DFT results

MnSb2O6 in P321 by r²SCAN+U (remark: the magnetic order is undecided) -> magnetic moment per atom 0.19 μ_B/atom [lab value: saturation moment per atom = 0.5444 μB (trigonal chiral layered, powder, in a saturating field, 2.4 K, pulsed-field magnetisation)]
K3I2Br in P-3m1 by DFT (r2SCAN) -> elastic shear modulus 7 GPa, Young's modulus E 18 GPa
La2Pd15Cd2 in R-3m by DFT (r2SCAN) -> magnetic moment per atom 0.00 μ_B/atom
Cu2InS3 in Fdd2 by r²SCAN+rVV10 -> mean free path above which phonons carry half of the heat at 300 K (Boltzmann transport, r²SCAN) 178.0 nm, τ_4ph⁻¹/τ_tot⁻¹ for heat-carrying modes (r2SCAN-BTE, T = 300 K) 19.8 %
Th2Tl3(310) slab in P4/m by DFT (r2SCAN) -> surface energy σ 0.91 J m⁻²
Ba3GaO5 in Pnma by DFT (r2SCAN) (remark: the magnetic order is undecided) -> largest local moment 0.34 μ_B, spontaneous magnetization 0.07 T, magnitude of the spin polarization at the Fermi level 100 %, E(lowest non-FM order) − E(FM) 1 meV per magnetic atom
La4GeTe3 in Cmmm by r²SCAN, from the optical spectrum -> intraband plasma energy ħω_p 3.11 eV
CuAl2-type Ta2Ni(211) slab, spin-paired calculation by DFT (r2SCAN) -> surface energy σ 2.78 J m⁻²
BiSb3S6 in P2_1/m, plane: (-1 0 2), donors: 5, acceptors: 5, bias: 0.3 by HSE06 with spin-orbit coupling, on the junction's k-mesh -> calculated band gap of the junction material with spin-orbit coupling 1.24 eV
La3YSe6 in R-3 by r²SCAN+rVV10 -> compression modulus 54 GPa
chalcopyrite MgGeP2 by Boltzmann equation in r²SCAN -> coherence fraction κC/(κP + κC) at 300 K from r2SCAN BTE calculations 0.93 %, ratio of maximum to minimum directional lattice thermal conductivity at 300 K from the Boltzmann transport equation with the r2SCAN functional 1.14, minimum over directions of the lattice thermal conductivity κl at 300 K from r2SCAN Boltzmann transport 22.58 W m⁻¹ K⁻¹, mean fractional phonon linewidth at T = 300 K from r²SCAN Boltzmann transport calculations 0.67 %, r2SCAN BTE lattice thermal conductivity at 300 K, averaged over x, y and z 23.66 W m⁻¹ K⁻¹, direction-averaged κL (r2SCAN, 300 K, 20 nm grains) 4.75 W m⁻¹ K⁻¹
Cu2In2Te3S in C2 by AMSET without the carriers' screening of phonons (r²SCAN's bands fitted to HSE06's, with spin-orbit coupling) -> S (AMSET, ne = 10¹⁹ cm⁻³, T = 600 K) -138 uV/K, inverse electron lifetime due to polar phonons in the impurity-free crystal at 600 K 26.2 per ps, Fröhlich scattering fraction for electrons in the impurity-free crystal at 600 K 93 %, electrical conductivity σ calculated with AMSET for 10¹⁹ cm⁻³ electron doping at 600 K 438 S/cm